## Ga4AlP5 in I-4m2
r2SCAN results
volume: 20.3 Å³/atom

## FeMn2TiO6 in R3
PET-OMat-S (machine-learned potential) results
bulk modulus: 154 GPa

## PtV2Se6 in C2/m, ferromagnetic order
r2SCAN+D3(BJ) results
magnetic moment: 0.25 μB/atom

## MoVPt2S8 in P2
PBEsol results
density of states within about 0.4 eV of the Fermi level: 0.361 states/eV per atom
spin polarisation near the Fermi level: -16.33 %
largest spin moment on one atom: 0.800 μB

## SrMg2PbGe in I4mm
PET-MAD-S 1.6 (machine-learned potential) results
remark: without LO-TO splitting
highest zone-center phonon: 267 cm-1

## GdTe2 in P4/nmm
HSE06 results
remark: doubtful
density of states within about 0.2 eV of the Fermi level: 0.149 states/eV per atom

## PbSi5 in Fmm2, uniaxial strain ∥ [100]: -2%
r2SCAN results
longest distance from Si to its first shell of neighbours: 2.611 Å
mean transverse strain: 0.559 %

## Hg2Be4Se3Te3 in P3m1
r2SCAN0 results
calculated band gap: 1.48 eV

## C2H2Cl4 in P2_1/c, at 2 GPa
HSE06+D3(BJ) results
calculated smallest direct gap: 6.574 eV

## NaLi2Rh3S6 in R-3, uniaxial strain ∥ [0001]: +1.6%
vdW-DF-cx results
remark: doubtful
electron effective mass: 0.39 m_e

## NaCdF3 in R3c, +2% strain along [11-20], no Poisson relaxation
DD-PBE0 results
calculated smallest direct gap: 8.294 eV
median energy of the optical transitions: 17.96 eV

## Ba3Mg3In2Ga in P-62m
HSE06 results
lowest optical phonon at the zone centre (negative if imaginary): 51.56 cm⁻¹

## NiSbO2 in C222_1, AFM stacking of FM (100) layers
LDA results
density of states within about 0.4 eV of the Fermi level: 0.380 states/eV per atom
largest spin moment on one atom: 0.828 μB

## GaBiSe2Te in P3m1
r2SCAN+D3(BJ) results
lattice constant a: 3.964 Å
lattice constant c: 9.865 Å
density: 6.979 g/cm³
mean distance to the nearest neighbour: 2.780 Å
shortest distance from Ga to its first shell of neighbours: 2.578 Å
longest distance from Ga to its first shell of neighbours: 2.802 Å

## Ag5Al4 in P6_3/mcm
PBEsol results
density of states within about 0.4 eV of the Fermi level: 0.300 states/eV per atom
energy relative to the P-1 structure: 65.48 meV/atom

## CBr4 in Fdd2
rev-vdW-DF2 results
volume: 30.8 Å³/atom
measured: CBr4 (C2/c): volume = 31.88 Å³/atom (diffraction)